| Formula | Symmetry | Case | Functional | V/N [Å³ per atom] | experiment |
|---|---|---|---|---|---|
| hexagonal ordered Si$_{0.5}$Ge$_{0.5}$ | P$\bar{6}$m2, No. 187 | biaxially strained by -1.5% in the (10$\bar{1}$0) plane | GFN1-xTB (tight binding) | 22.7 | - |
| tetragonal Sc-Ir-Co compound ScIr$_{2}$Co | P4/mmm, No. 123 | - | DFT (LDA) | 13.6 | - |
| CuAgGaBO4 | I-4 | - | DFT-PBEsol | 10.3 | - |
| orthorhombic Ag-Al compound Ag$_{2}$Al | Pmmn, No. 59 | biaxially strained by -0.5% in the (001) plane | EAM (force field) | 16.7 | - |
| trigonal Nb$_{3}$VC$_{2}$N$_{2}$ | P3m1, No. 156 | - | r2SCAN+rVV10 | 10.8 | - |
| orthorhombic copper cadmium mercury bromide Cu$_{4}$CdHgBr$_{8}$ | Amm2, No. 38 | - | GFN1-xTB (tight binding) | 28.0 | - |
| orthorhombic Pd-Au-Ni compound PdAu$_{5}$Ni$_{4}$ | Cmmm, No. 65 | - | r2SCAN+rVV10 | 14.3 | - |
| orthorhombic copper selenide Cu$_{2}$Se$_{3}$ | Cmcm, No. 63 | biaxially strained by +1.6% in the (010) plane | r2SCAN+rVV10 | 21.5 | - |
| galena (lead(II) sulfide) | Fm$\bar{3}$m, No. 225 | biaxially strained by +0.5% in the (110) plane | DFT-r2SCAN | 26.8 | unstrained PbS (Fm-3m): volume = 26.06 Å³/atom (250 K, diffraction) |
| orthorhombic In$_{4}$GeO$_{4}$ | Cmc2$_{1}$, No. 36 | - | SevenNet-l3i5 (machine-learned potential) | 23.1 | - |
| tetragonal lutetium manganese germanide LuMn$_{2}$Ge$_{2}$ | I4/mmm, No. 139 | - | DFT-r2SCAN | 17.6 | - |
| HfTa3Nb2Ru6 | P4mm | - | SevenNet-l3i5 (machine-learned potential) | 16.6 | - |